Calculated properties

formula	space group	case	expt.	method	remark	result
ordered MoSe1.5Te0.5	P3m1	P3m1 order with 24% unlike pairs	-	LDA	doubtful: it includes the strain energy of another functional's geometry	energy relative to the P3m1 ordering with 6% unlike pairs -0.002 meV per atom
C6Mo3NbW2	P3m1	-	-	r2SCAN	-	mean atomic volume 10.6 A^3/atom
CdIn4MgS8	F-43m	on the lattice of MgCdIn4Se8	-	PBE	-	me* 0.08 m₀
MoW2	Fmmm	-0.75% uniaxial strain along [010]	-	PET-MAD-S 1.6 (machine-learned potential)	-	mean atomic volume 15.8 A^3/atom
O5TaV	P2_1/m	-2% uniaxial strain along [100]	unstrained O5TaV (Pnma): volume = 16.19 Å³/atom (diffraction)	r2SCAN	-	mean atomic volume 12.7 A^3/atom
HgMgSe4Zn2	Pmm2	+1% biaxial strain in the (001) plane	-	MACE-MPA-0 (machine-learned potential)	-	mean atomic volume 26.4 A^3/atom
cubic SrVO3	Pm-3m	+2.4% biaxial strain in the (110) plane, other dimensions held	-	SevenNet-0 (machine-learned potential)	-	energy relative to the unstrained structure 12.17 meV per atom; half-trace of the in-plane stress tensor (compression negative) 6.602 GPa
anatase O2Ti	-	-	O2Ti (rutile, P42/mnm): shear modulus = 115 GPa, Poisson's ratio = 0.27 (ceramic, fully dense), longitudinal speed of sound = 9.21 km/s (isotropic polycrystalline average); O2Ti (tetragonal): Young's modulus = 283 GPa	GFN1-xTB (tight binding)	-	arithmetic mean of the Voigt and Reuss shear moduli 41.17 GPa; VRH Young's modulus 111.4 GPa; energy relative to the P3121 phase -49.98 meV per atom; Poisson's ratio (Voigt–Reuss–Hill average) 0.353; vL (polycrystal) 6.454 km/s